First-principles data

- monoclinic WMo₃S₄Te₄ [Pm, monoclinic], +3% biaxial strain parallel to (001): rev-vdW-DF2 electron effective mass m* 0.72 m₀
- orthorhombic ordered W₀.₅Mo₀.₅O₃ [Pmma, orthorhombic]: rSCAN (remark: doubtful) electron effective mass m* 0.25 m₀
- cubic SrTiO₃, uniaxial ε_[110] = +2%, ε_⊥ = 0: PBEsol electron effective mass m* 0.55 m₀; vs measured: SrTiO3 (Pm-3m): electron mass = 1.5 mₑ (a cyclotron mass, at a low temperature, by quantum oscillations, on electron-doped single crystals)
- orthorhombic ordered Mo₀.₇₅W₀.₂₅S₂ [Imm2, orthorhombic], uniaxial [001] strain of +0.75%: PBE (remark: doubtful) electron effective mass m* 0.59 m₀
- trigonal ordered Al₀.₅Ga₀.₅As [P3m1, trigonal]: LDA electron effective mass m* 0.07 m₀
- tetragonal Pb₃Sn₂Se₂Te₃ [I4mm, tetragonal]: PBE (remark: doubtful: the gap is so narrow that the bands may be inverted) electron effective mass m* 0.33 m₀
- Ga4TeSe2S [R3m]: PBE+D3(BJ) electron effective mass m* 0.11 m₀
- tetragonal Y₂ScAlO₆ [P4/mmm, tetragonal], same cell size and shape as La₂ScAlO₆: PBEsol electron effective mass m* 0.51 m₀
- orthorhombic YAlO₃ [Imma, orthorhombic], -1% biaxial strain parallel to (001): LDA electron effective mass m* 0.77 m₀
- orthorhombic Ga₂B₂N₃As [Pmm2, orthorhombic]: rev-vdW-DF2 electron effective mass m* 0.55 m₀
- cubic CsKTeCl₆ [F4̄3m, cubic]: WC electron effective mass m* 0.67 m₀
- soda niter (NaNO₃), +0.75% biaxial strain parallel to (112̄0): PBE (remark: doubtful: the differences between the cells may be largely numerical noise or rounding) electron effective mass m* 2.43 m₀
- trigonal In₃GaAl₂N₆ [P3m1, trigonal], -2.4% biaxial strain parallel to (112̄0): PBEsol electron effective mass m* 0.13 m₀
- monoclinic SnPtS₄ [P2/m, monoclinic]: rev-vdW-DF2 electron effective mass m* 0.46 m₀
- GaAl2InO6 [R3], +2.25% shear strain between [1-100] and [0001]: r²SCAN (remark: doubtful: the differences between the cells may be largely numerical noise or rounding) electron effective mass m* 0.32 m₀
- ScGe2TaO6 [Fm-3m], at 3 GPa: PBE electron effective mass m* 0.29 m₀
- monoclinic ordered Ge₀.₂₅Si₀.₇₅O₂ [C2, monoclinic], +1% biaxial strain parallel to (001): PBEsol electron effective mass m* 0.60 m₀
- Na3LiBr4 [P-43m]: PW91 electron effective mass m* 0.41 m₀
- monoclinic LuScSi₂O₇ [C2, monoclinic]: r²SCAN electron effective mass m* 2.13 m₀
- GaScN2 [Cm], on the lattice of GaAlN2: r²SCAN electron effective mass m* 0.78 m₀
- rhombohedral GaBN₂ [R3m, rhombohedral], P = 10 GPa: r²SCAN electron effective mass m* 0.43 m₀
- alpha-GaAsO₄, +3% (112̄0) biaxial strain, out-of-plane dimension fixed: LDA electron effective mass m* 0.47 m₀
- orthorhombic LaF₃ [Pnma, orthorhombic]: PBE (remark: doubtful: the pseudopotential, basis or grid may have caused an error) electron effective mass m* 0.85 m₀
- W₂MoS₆, isolated sheet, uniaxial ε = +1.2% along the shortest lattice translation: PBEsol electron effective mass m* 0.37 m₀
- monoclinic In₂GaP₃ [Cm, monoclinic], -1% biaxial strain parallel to (001): LDA electron effective mass m* 0.07 m₀
- tetragonal MgLa₂O₄ [I4/mmm, tetragonal]: r²SCAN electron effective mass m* 0.56 m₀
- trigonal GaY₂BN₄ [P3m1, trigonal]: PBEsol electron effective mass m* 0.21 m₀
- hexagonal BN, -1.5% biaxial strain parallel to (0001): LDA electron effective mass m* 0.51 m₀
- monoclinic Mg₂CdZn₃O₆ [Cm, monoclinic], +0.5% biaxial strain parallel to (001): PBEsol electron effective mass m* 0.18 m₀
- trigonal BeCd₂S₂Se [P3m1, trigonal]: GLLB-SC electron effective mass m* 0.19 m₀
- K2Li2OI2 [I4/mmm]: PBEsol electron effective mass m* 0.34 m₀
- orthorhombic BeCd₂HgSe₄ [Pmm2, orthorhombic]: PBEsol electron effective mass m* 0.06 m₀